Calculated properties

formula; symmetry; system; method; net magnetic moment [μB/atom]; measured
wüstite (ferrous oxide); -; uniaxial [111] strain of +4.5%; DFT (PBE); 2.00; -
MnPTe3; No. 12; -; HSEsol; 0.93; -
KRbVF6; No. 216; -; DFT (PBE); 0.11; -
CuCo2O4; Fd-3m; +1.6% biaxial strain in the (001) plane, other dimensions held; DFT (PBE); 0.14; -
Pd2VO4; P42/mbc; -; DFT (r2SCAN); 0.00; -
manganese disulphide; No. 62; -; DFT (PBEsol); 0.00; -
CoNiO4; -; 2D sheet, -2% uniaxial strain along the shortest lattice vector; WC; 0.16; -
Fe3Al; Fm-3m; at 2.5 GPa; DFT (r2SCAN); 1.81; Fe3Al (Fm-3m) at ambient pressure: saturation moment per atom = 1.3 μB
YFeBC; No. 99; -; DFT (PBEsol); 0.37; -
Sr2CoMnO5; No. 123; -; BLYP; 0.61; -
Ca3TiCAs2; P-6m2; -; DFT (PBEsol); 0.00; -
Co3Pd2Ni3; Pm; +2% biaxial strain in the (001) plane, other dimensions held; DFT (PBE); 1.03; -
Fe2CoPd; No. 166; -; DFT (PBEsol); 1.82; -
CoCu3; No. 47; -; DFT (PBE); 0.37; -
PdCo; No. 187; -; DFT (PBE); 1.12; PdCo (alloy, Fm-3m): saturation moment per atom = 1.165 μB (magnetic induction)
MnZnOTe; P3m1; +2% biaxial strain in the (0001) plane; DFT (PBE); 1.25; -